Al2Ga2InYN6 in Cm / DFT-PBE / energy of formation: -0.86 eV/atom
2H-tin(IV) sulfide / PBEsol+SOC / calculated smallest direct gap: 1.594 eV; vs experimental value: smallest direct gap 2.88 eV (optical measurement)
Mo4S4Se3Te in P3m1, neutral vacancy on the molybdenum sublattice (site 3 of 4), 36 atoms per supercell, pure elements as reference / MACE-MPA-0+D3(BJ) (machine-learned potential) / defect formation energy: 4.38 eV
Hg3CdS2Te2 in Cmm2 / r2SCAN0 / calculated band gap: 0.47 eV
YScN2 in P4/mmm, (110) surface, 7.1 Å film / WC / ionization energy: 2.93 eV
diplatinum silicide in Pnma / SevenNet-l3i5 (machine-learned potential) / energy of formation: -0.64 eV/atom; vs experimental value: Pt2Si (I4/mmm): formation enthalpy -0.737 eV/atom (298 K)
GaAlTe2 in P3m1, sheet, 3 layers / HSE06@PBE / calculated smallest direct gap: 2.092 eV
NbSiAs in P4/nmm, (100) surface, 5.2 Å film / DFT-PBE (remark: doubtful: it includes the strain energy of another functional's geometry) / surface energy: 1.96 J/m2
ScInN2 in C2/m / vdW-DF2 (remark: doubtful) / hole mass (harmonic mean over directions): 0.621 m_e
Mo2WTaS8 in Pmm2, sulfur-site iodine (next to 1 Mo and 2 W), on 1 of 16 sublattice sites / r2SCAN+rVV10 / density of states within about 0.4 eV of the Fermi level: 0.241 states/eV per atom
potassium peroxide in P-62m / DFT-PBE / lattice constant a: 7.130 Å / lattice constant c: 5.140 Å
ZnMg4O5 in Immm / rigid-ion Morse (force field) / volume: 9.4 Å³/atom
zinc germanium nitride in R3m, nitrogen-site silicon (next to 1 Ge and 3 Zn), at a (0001) biaxial strain of -0.8% (ordered structure's axes), site fraction 1/14 / mBJ / net spin moment of the cell: 1.09 μB / largest spin moment on one atom: 0.280 μB
rock-salt ZnO in Fm-3m / BLYP (remark: doubtful: it includes the strain energy of another functional's geometry) / energy of formation: -1.34 eV/atom; vs experimental value: ZnO (wurtzite, P63mc): formation enthalpy -350 kJ/mol (300 K)
AlGaInAs3(11-20) in P3m1, 8.2 Å slab / DFT-PBEsol / mean distance to the nearest neighbour: 2.475 Å / distance between the film's outermost nuclei: 7.081 Å / shortest distance between two atoms: 2.437 Å
MgZn2-type Ni3W2Si(10-10), 12.3 Å slab / DFT (r2SCAN) / work function: 4.77 eV